According to PET-OMat-S+D3(BJ) (machine-learned potential), RbCuTe in P63/mmc, #194 has a bulk modulus B0 of 32 GPa. According to PET-MAD-S 1.6 (machine-learned potential), La4Ga2N in I4/mmm, #139 has a bulk modulus B0 of 54 GPa. According to PBEsol, Hf2Ti4CN3 in C2, #5 has a bulk modulus B0 of 206 GPa. According to PBEsol, monteponite (CdO) has a bulk modulus B0 of 146 GPa. In experiments on CdO (Fm-3m), the bulk modulus is 147 GPa (powder, high-pressure X-ray diffraction). According to PET-OMat-S (machine-learned potential), NaLiZnSe2 in P3m1, #156 has a bulk modulus B0 of 32 GPa. According to PBEsol, Ta2W5 in R-3m has a bulk modulus B0 of 289 GPa. At the PBEsol level, Sc3Co6AlIn2 in C2/m shows a bulk modulus B0 of 150 GPa. According to PBEsol, Al2B4As3PSb2 in Cm, #8 has a bulk modulus B0 of 99 GPa. At the HSE06 level, CaCdO2 in P3121 shows a bulk modulus B0 of 94 GPa. According to PBEsol, KTiF2Cl2 in P4/mmm, #123 has a bulk modulus B0 of 51 GPa. According to MACE-MPA-0 (machine-learned potential), Ru3CuAl4 in Pmmm has a bulk modulus B0 of 180 GPa. At the PBEsol level, Ga5B3P8 in R3m shows a bulk modulus B0 of 103 GPa. According to PET-MAD-S 1.6 (machine-learned potential), Ca4Po3Te in Pm-3m, #221 has a bulk modulus B0 of 39 GPa. At the PET-OMAD-S (machine-learned potential) level, In2Ga5As7 in I-4m2, #119 shows a bulk modulus B0 of 60 GPa. According to PBEsol, Sr2AuIn3 in Cm, #8 has a bulk modulus B0 of 48 GPa. According to rVV10, ZrSn3S8 in R-3m, #166 has a bulk modulus B0 of 35 GPa.